Calculated properties

HSE06@PBE predicts that the (010) orthorhombic barium iodide surface [Pnma, orthorhombic] (10.9 Å thick film) has a calculated band gap of 5.08 eV.
GGA-PBE predicts that WMo4 [C2/m] has a calculated band gap of 0.00 eV.
PBE0 predicts that γ-silicon nitride [Fd-3m, cubic] has a calculated band gap of 5.43 eV. Measurements on it find a band gap of 5.05 eV (γ, spinel).
GGA-PBEsol predicts that Ni3Sn [P63/mmc] has a calculated band gap of 0.00 eV. When it is measured, the band gap is 0 eV (metallic, no gap).
HSE06@PBE gives a free-standing 2D crystal of trigonal MoSSe [P-3m1, trigonal] (1-layer) a calculated band gap of 2.27 eV. Experiment gives MoSSe (P3m1) a band gap of 1.96 eV (film, 1 layer, 13 K, scanning tunnelling spectroscopy).
GGA-PBE gives a free-standing 2D crystal of BiSbSe3 a calculated band gap of 0.62 eV.
GGA-PBEsol gives the (001) trirutile-type lithium hexafluorotitanate surface (4.5 Å thick film) a calculated band gap of 4.81 eV.
HSE06@PBE gives the (11-20) rhombohedral SrHfCO surface [R3m, rhombohedral] (5.2 Å thick film) a calculated band gap of 0.95 eV.
HSEsol predicts that tetragonal PZT 50/50 [P4mm, tetragonal] has a calculated band gap of 2.93 eV.
vdW-DF-cx predicts that a free-standing 2D crystal of rhombohedral tantalum(IV) sulfide [R-3m, rhombohedral] (thickness of 3 layers) has a calculated band gap of 0.00 eV.
GGA-PBEsol gives a (0001) film of Al (about 12 Å thick, with Fe for the outermost Al) a calculated band gap of 0.00 eV.
GGA-PBE predicts that monoclinic Sc3In2AlN6 [C2/m, monoclinic] has a calculated band gap of 1.59 eV.